DFT results

ScFeZn2O5 (space group P-3m1); r²SCAN+U; formation energy from the elements -2.31 eV/atom
Ga2Ni2O5 (space group P2); r²SCAN+U; density 6.27 g/cc; energy above the convex hull of competing phases 41 meV per atom
Ti2SrH6 (space group R-3m); r2SCAN; magnetic moment 0.02 μB/atom
TiNiSiO5 (space group P1); r²SCAN+U; cell volume per atom 10.4 Å3/atom
CdSrCs2I6 (space group P2_1/c); r²SCAN+rVV10; formation energy from the elements -1.51 eV/atom
WRu2Sr4O12 (space group R-3); r2SCAN; cell volume per atom 12.8 Å3/atom
SbAs (antimony arsenide) (space group C2/m), (100) slab; r²SCAN+rVV10; specific surface energy 0.25 J/m^2
InTiCo2 (space group Pmma); r2SCAN; G 60 GPa; E 155 GPa
RuBi2O5 (space group P1); r²SCAN+rVV10; volume magnetization μ0M 0.00 T
OsTi2Sr2KO9 (space group P4mm); r²SCAN+U; density 5.94 g/cc; energy above the convex hull of competing phases 15 meV per atom
Cu2PtP2 (space group Pc); r²SCAN+rVV10; magnetic moment 0.00 μB/atom
V3Al2O6 (space group Fddd); r²SCAN+U; formation energy from the elements -2.58 eV/atom
Co2NiCu5 (space group R-3m); r2SCAN; bulk modulus K 181 GPa
ZnHfWO6 (space group P-421m); r²SCANh; calculated smallest direct gap 4.02 eV; calculated SOC-corrected band gap 3.93 eV; density 8.38 g/cc; energy above the convex hull of competing phases 58 meV per atom
RuMg3O5 (space group Cmme); r2SCAN (remark: the magnetic order is undecided); magnetic moment 0.00 μB/atom
CrAlGeSe5 (space group P2/c); r²SCAN+rVV10 (remark: the magnetic order is undecided); site magnetic moment (max.) 2.96 μB; volume magnetization μ0M 0.00 T; lowest energy among non-FM spin configurations, referenced to FM 0.0 meV per magnetic atom
IrCa3O5 (space group C2/c); r2SCAN; site magnetic moment (max.) 0.45 μB; volume magnetization μ0M 0.00 T; lowest energy among non-FM spin configurations, referenced to FM -3 meV per magnetic atom
Li3ScNi2 (space group P-1); r2SCAN; cell volume per atom 16.9 Å3/atom
VMg2Se4F (space group C2/m); r²SCAN+rVV10 (remark: the magnetic order is undecided); magnetic moment 0.00 μB/atom
ScTa3N6 (space group R3); r2SCAN; density 9.53 g/cc; energy above the convex hull of competing phases 80 meV per atom; cohesion energy 7.04 eV/atom
Ni5Sc (space group P6_3mc); r2SCAN; magnetic moment 0.35 μB/atom
Mn4HfSi3 (space group Cmcm); r2SCAN; density 7.48 g/cc; energy above the convex hull of competing phases 31 meV per atom; cohesion energy 4.63 eV/atom; total DOS at the Fermi energy 0.40 per eV per atom
Cr3S4 (space group I4_1/amd), u: 6.5, double counting: fixed, bands: pbesol, kelvin: 600; PBEsol+DMFT at 600 K with U = 6.5 eV and a fixed double counting, paramagnetic; DMFT bandgap Eg in the PM phase 0.0 eV; largest dynamically screened local magnetic moment along a single axis in the paramagnetic phase (DMFT) 3.96 μB; max. local √⟨m_z²⟩ (DMFT) 4.08 μB
NiCuKF6 (110) surface (space group F-43m); r²SCAN+U; IP 8.25 eV
GaMg3N3 (space group P2/m); r2SCAN; magnetic moment 0.00 μB/atom
Bi4SnCr2 (space group P4/mmm); r²SCAN+rVV10; magnetic moment 0.00 μB/atom
CdSe (cadmium selenide) (space group I432); r²SCAN+rVV10; bulk modulus K 33 GPa; vs lab value: CdSe (wurtzite, P63mc): bulk modulus = 53 GPa
WReC2 (space group R-3m); r2SCAN; density 13.68 g/cc; energy above the convex hull of competing phases 744 meV per atom; cohesion energy 7.06 eV/atom; total DOS at the Fermi energy 0.44 per eV per atom
ordered IrAs0.5P1.5 (space group P2_1); r²SCAN+rVV10; bulk modulus K 203 GPa
CoBe3O (space group P-4m2); PBEsol; cell volume per atom 7.8 Å3/atom
CrCaSb (space group P-62m); HSE06; calculated band gap Eg 0.70 eV
Ge3N4 (germanium nitride) (space group I-42m); r2SCAN; magnetic moment 0.00 μB/atom